First-principles data

Within PBE+D3(BJ), Bi2 Br2 Sb1 Ta1 (space group P-6m2, no. 187) is found to have a D(E) averaged from about 0.2 eV below to about 0.2 eV above EF of 0.473 states/eV per atom.

Within DFT (PBE), ordered TiGa0.5Al0.5 (space group P4/mmm, no. 123) (+2.25% biaxial strain in the (001) plane, other dimensions held) is found to have a lowest ω_opt(Γ) (< 0 if imaginary) of 143.2 1/cm.

ordered Al2S1.5Se1.5 (space group P2/m, no. 10) (+1.5% uniaxial strain along [100]) was studied in MACE-MPA-0+D3(BJ) (machine-learned potential), where its strain energy equals 1.495 meV/atom and its uniaxial stress (tension positive) equals 1.579 GPa.

Within HSE06@PBE, a free-standing 2D crystal of Ge1 Sb2 Se4 (remark: doubtful) is found to have an electron affinity of 4.58 eV.

In the lab, RbYS2 (R-3m) shows a = 4.044 Å (X-ray diffraction). Within DFT (PBE), RbYS2 (space group R-3m) is found to have a unit cell dimension a of 4.080 Å, a lattice parameter c of 23.03 Å, a density of 3.579 g/cm^3, an average nearest-neighbor distance ⟨dNN⟩ of 2.918 Å, a distance from sulfur to the closest atom in its first coordination shell of 2.777 Å and a longest S bond length in the first coordination shell of 2.777 Å.

Al2 N1 P1 (space group P3m1, no. 156) was studied in PBE+D3(BJ), where its lowest ω_opt(Γ) (< 0 if imaginary) equals 143.1 1/cm.

Ag1 Al2 Cu1 (space group Pmm2, no. 25) was studied in LDA (VWN), where its calculated band gap Eg equals 0.00 eV.

Within DFT (PBEsol), Al2 Nb1 Ni9 (space group P4/mmm, no. 123) is found to have a volume per atom of 11.2 Å³ per atom.

Within PET-OMat-S (machine-learned potential), L10 FeNi (space group P4/mmm) (remark: without LO-TO splitting) is found to have a maximum zone-center phonon frequency (no LO-TO splitting) of 284 1/cm.

delafossite AgAlO2 (space group R-3m) was studied in SevenNet-0 (machine-learned potential), where its bulk modulus K equals 148 GPa.

titanium disulfide (space group P-3m1, no. 164) was studied in DFT-LDA (remark: without LO-TO splitting), where its maximum zone-center phonon frequency (no LO-TO splitting) equals 386 1/cm.

Bi1 Ca4 In1 (space group P4mm, no. 99) was studied in WC, where its D(E) averaged from about 0.2 eV below to about 0.2 eV above EF equals 0.739 states/eV per atom.

Within r2SCAN meta-GGA, MgCd2ZnS4 (space group P3m1) (+2% uniaxial strain along [1-100]) is found to have a hole effective mass (harmonic mean over directions) of 0.534 m_0, a strain energy of 1.530 meV/atom and a uniaxial stress (tension positive) of 1.151 GPa.

Experiment gives FeS (P-62c) a volume of 15.08 Å³/atom (294 K, diffraction). Within DFT (PBE), iron(II) sulfide (space group P63/mmc, no. 194) is found to have a volume per atom of 12.2 Å³ per atom.

Na4BaS2Br2 (space group P4/mmm) was studied in HSE06@PBE, where its calculated direct band gap equals 3.223 eV.

Ag1 As2 Ca1 Co1 (space group I-4m2, no. 119) was studied in DFT (PBE), where its D(E) averaged from about 0.4 eV below to about 0.4 eV above EF equals 0.686 states/eV per atom and its maximum spin magnetic moment on a single atom equals 1.259 μ_B.

zirconium monosulfide (space group P4/nmm, no. 129) was studied in DFT (PBE), where its lowest ω_opt(Γ) (< 0 if imaginary) equals 38.08 1/cm.

In the lab, TiO2 (anatase, I41/amd) shows a smallest direct gap of 3.98 eV (experiment quoted from earlier work). titanium dioxide (space group P3221, no. 154) was studied in PBEsol0, where its calculated direct band gap equals 5.772 eV.

Within HSE06@PBE, Mg1 Pb2 Te8 Zn5 (space group P3m1, no. 156) (on the lattice of MgCd2Zn5Te8) is found to have a calculated band gap Eg of 1.00 eV.

Mo1 Se1 Te1 (space group P-6m2, no. 187) (+2.4% biaxial strain in the (0001) plane, other dimensions held) was studied in DFT (PBEsol), where its calculated band gap Eg equals 0.31 eV.

Within PET-MAD-S 1.6 (machine-learned potential), Ba2 Bi1 O6 Ta1 (space group Pmm2, no. 25) (+3% uniaxial strain along [001], other dimensions held) is found to have a strain energy of 3.351 meV/atom and a uniaxial stress (tension positive) of 1.769 GPa.

Within SCAN, La1 N1 O2 Ti1 (space group I212121, no. 24) (remark: doubtful) is found to have a hole effective mass (harmonic mean over directions) of 0.933 m_0.

Cd1 Hg2 Sn1 Te4 (space group Pmmm, no. 47) was studied in WC, where its calculated band gap Eg equals 0.00 eV.

Within PET-MAD-S 1.6 (machine-learned potential), H2 Sc1 V1 (space group Pmmm, no. 47) (remark: without LO-TO splitting) is found to have a maximum zone-center phonon frequency (no LO-TO splitting) of 1482 1/cm.

Within DFT (PBEsol), carbon dioxide (space group C2, no. 5) (remark: doubtful) is found to have a hole effective mass (harmonic mean over directions) of 3.402 m_0.

Si2 Sr1 Ti1 (space group Pmc21, no. 26) (at 4 GPa) was studied in DFT (PBE), where its D(E) averaged from about 0.2 eV below to about 0.2 eV above EF equals 0.816 states/eV per atom.

Within HSE06 hybrid DFT, In3GaN4 (space group P3m1) (+1.6% uniaxial strain along [0001]) is found to have a calculated direct band gap of 0.751 eV.

Within GLLB-SC, SnPBr (space group P3m1) (at 0.5 GPa) is found to have a calculated band gap Eg of 1.28 eV.

Within GW (G0W0 from PBE), Mo2SeTe3 (space group P3m1) (+1% biaxial strain in the (0001) plane, other dimensions held) is found to have a calculated band gap Eg of 0.87 eV.

In the lab, TiSi2 (Fddd) shows a volume of 14.14 Å³/atom (diffraction). Within DFT (PBE), C54 titanium disilicide is found to have a volume per atom of 14.2 Å³ per atom.

ordered Ga0.5Al0.5N (space group P3m1, no. 156) (-1% uniaxial strain along [0001]) was studied in PBE+D3(BJ), where its calculated band gap Eg equals 2.97 eV.

Measurements on SiSe2 (phase not stated) find a band gap of 2.4 eV. Within r2SCAN meta-GGA, SiSe2 (space group P6222) is found to have a calculated band gap Eg of 1.27 eV.